[PW91] 1T-HfS2 [P-3m1], +1.6% biaxial strain in the (0001) plane: computed band-gap energy = 0.92 eV; vs experiment: unstrained HfS2 (P-3m1): band gap 1.96 eV
[r2SCAN+SOC] MgAg3 intermetallic [P63/mmc], on the lattice of MgCd3: computed band-gap energy = 0.00 eV
[r2SCAN] GeSn4 [R-3m]: computed band-gap energy = 0.00 eV
[LDA] PtSn4 [Ccce], +1.5% biaxial strain in the (001) plane, other dimensions held: computed band-gap energy = 0.00 eV; vs experiment: unstrained PtSn4 (orthorhombic PtSn4 type, Ccce): band gap 0 eV (metallic, no gap)
[LDA] Ti3CN2 [P-3m1], +1.5% biaxial strain in the (0001) plane: computed band-gap energy = 0.00 eV
[PBEsol] copper hafnium vanadium oxide (Cu2HfVO4) [P4/mmm], at 16 GPa: computed band-gap energy = 0.00 eV
[PBE] CuFCl [F-43m]: computed band-gap energy = 0.00 eV
[PBE0@PBE] indium gallium phosphide (In3GaP4) [P-43m]: computed band-gap energy = 2.31 eV; vs experiment: In0.75Ga0.25P (P63mc): band gap 1.6 eV (nanostructure, 10 K, photoluminescence assigned to band-to-band emission)
[HSE06@PBE] NaYC2O6 [C2], +1.6% uniaxial strain along [100], other dimensions held: computed band-gap energy = 6.76 eV
[PBE+D3(BJ)] Sn2SSe3 [P3m1]: computed band-gap energy = 0.52 eV
[GW (G₀W₀@PBE)] strontium calcium oxide (SrCaO2) [P-6m2]: computed band-gap energy = 4.81 eV
[HSE06] KH2N [I-4]: computed band-gap energy = 3.04 eV
[LDA] magnesium zinc oxide (Mg2Zn3O5) [I-4m2], at 12 GPa: computed band-gap energy = 1.71 eV; vs experiment: Zn0.6Mg0.4O (alloy, wurtzite, P63mc): optical gap 4.35 eV (film, 298 K, approximate, excitonic absorption edge, barrier layers, optical transmittance)
[HSEsol] LuSi2TaO8 [I-4m2]: computed band-gap energy = 5.22 eV
[RPBE] hafnium nickel silicide (HfNi2Si2) [I4/mmm], -1% uniaxial strain along [001]: computed band-gap energy = 0.00 eV
[PBE] cubic HfO2: computed band-gap energy = 3.76 eV; vs experiment: HfO2 (phase not stated): band gap 5.9 eV